First-principles data

With HISS, we obtain for CsRhF6 (R-3) a calculated band gap of 3.07 eV.
With DFT-LDA, we obtain for SrPd2Ga3 (P6/mmm) a N(E) within ~0.2 eV of E_F of 0.551 states/eV per atom.
With OFR2, we obtain for Pb2MgCrO6 (I4/m) (remark: doubtful: it includes the strain energy of another functional's geometry) a heat of formation of -1.68 eV per atom.
With B1WC, we obtain for Ga2S2Te (Cc) (+3% uniaxial strain along [100], other dimensions held) a calculated band gap of 2.65 eV.
With r2SCAN meta-GGA, we obtain for Zn2Ge2P3Sb (C2) (-3.6% uniaxial deformation along [010]) a calculated band gap of 0.85 eV.
Calculations on Ti3NbN2 (Imm2) with r2SCAN meta-GGA yield a calculated band gap of 0.00 eV.
With vdW-DF2, we obtain for Be3Zn2S5 (R3m) (remark: doubtful: it includes the strain energy of another functional's geometry) a heat of formation of -1.09 eV per atom.
With HSE06 hybrid DFT, we obtain for V2WMo (Fm-3m) (under an applied pressure of 3 GPa) (remark: without LO-TO splitting) a highest optical phonon frequency at Γ of 307 cm^-1.
Calculations on orthorhombic nickel germanide (Pnma) with HSE06 hybrid DFT yield a lowest zone-center optical phonon frequency (negative if imaginary) of 107.9 cm^-1.
With rev-vdW-DF2, we obtain for HfZrTi2Ge2Si6 (C2) (remark: doubtful: it includes the strain energy of another functional's geometry) a HfTiGeSi3–ZrTiGeSi3 mixing energy (C2 endmembers as reference) of 0.038 meV per atom.
Calculations on MgCuAgHfTe4 (I-4) with GGA-PBEsol yield a polycrystalline shear wave velocity of 1.284 km s⁻¹ and a Debye temperature (elastic) of 138.4 K.
Calculations on chalcopyrite zinc tin phosphide (+1.6% [001] uniaxial strain, lateral dimensions fixed) with DFT-LDA yield a lowest zone-center optical phonon frequency (negative if imaginary) of 84.53 cm^-1.
Calculations on RhPdZnAl (P4mm) (at 12 GPa) with HSE06 hybrid DFT yield a N(E) within ~0.2 eV of E_F of 0.197 states/eV per atom and a mean Fermi speed of 8.449 10⁵ m/s.
With PBEsol+DMFT, we obtain for CrB4 (Immm) a maximum PM-phase persistent d-shell moment of 0.040 μB, a largest instantaneous d-shell moment m_inst of 1.779 μB and a QP mass enhancement of 1.109.
Calculations on zinc molybdate (ZnMoO4) (I41/a) with HSE06 hybrid DFT yield a calculated band gap of 3.11 eV. As measured, ZnMoO4 (P2/c) has an optical gap of 3.17 eV (at an unstated temperature, by optical absorption, on a powder of microcrystals).
Calculations on Mo4S7Te (R3m) with DFT-LDA yield a heat of formation of -0.95 eV per atom.
With MACE-MPA-0 (machine-learned potential), we obtain for Pt2GeSi (Fm-3m) a heat of formation of -0.15 eV per atom.
Calculations on SnNiSb (F-43m) with DFT-LDA (remark: without LO-TO splitting) yield a highest optical phonon frequency at Γ of 142 cm^-1.
Calculations on La2PtGe (Amm2) with GGA-PBEsol yield a room-temperature resistivity of 62.5 μΩ·cm.
Calculations on tetragonal silver indium sulfide (+2% [100] uniaxial strain, lateral dimensions fixed) with SCAN yield a calculated smallest direct gap of 0.761 eV. Experiment gives unstrained AgInS2 (chalcopyrite, I-42d) a band gap of 1.87 eV (300 K).
With LDA (VWN), we obtain for Ti2TaAl (Fm-3m) a N(E) within ~0.2 eV of E_F of 1.052 states/eV per atom and a mean Fermi speed of 3.027 10⁵ m/s.
Calculations on LaHfC (Pmmn) with HSE12s yield a calculated band gap of 0.00 eV.
Calculations on TiZrTaSe6 (P3m1) (+1.5% biaxial strain in the (0001) plane) with DFT-LDA yield a V/N of 21.6 A^3/atom.
Calculations on Mo2RuNi (P4/mmm) with r2SCAN meta-GGA yield a room-temperature resistivity of 13.2 μΩ·cm.
With HSE06 hybrid DFT, we obtain for Y2Al2Se (R-3m) a N(E) within ~0.2 eV of E_F of 0.282 states/eV per atom.
Calculations on gallium arsenide (GaAs) (P63/mmc) with PET-OMAD-S (machine-learned potential) (remark: without LO-TO splitting) yield a highest optical phonon frequency at Γ of 175 cm^-1. In experiments on GaAs (F-43m), the highest zone-centre phonon is 267.5 cm⁻¹ (zone-centre TO phonon).
Calculations on In2Ga2PSb3 (R3m) with r²SCAN+rVV10 yield a N(E) within ~0.2 eV of E_F of 0.025 states/eV per atom.
With r²SCAN+SOC, we obtain for Mg3Be3Se4Te2 (P3m1) an orientationally averaged effective hole mass (harmonic average) of 0.448 m_0.
With DFT-LDA, we obtain for HfPtPd2 (I4/mmm) a N(E) within ~0.2 eV of E_F of 0.418 states/eV per atom and a mean Fermi speed of 4.407 10⁵ m/s.
With MACE-MPA-0 (machine-learned potential), we obtain for MgSc2C (R-3m) (remark: without LO-TO splitting) a highest optical phonon frequency at Γ of 407 cm^-1.
With GGA-PBEsol, we obtain for HfZrGe2O8 (I-4m2) a m_e* of 0.49 m_0.
With r²SCAN+rVV10, we obtain for SnMgSe2 (P63mc) (remark: without LO-TO splitting) a highest optical phonon frequency at Γ of 306 cm^-1.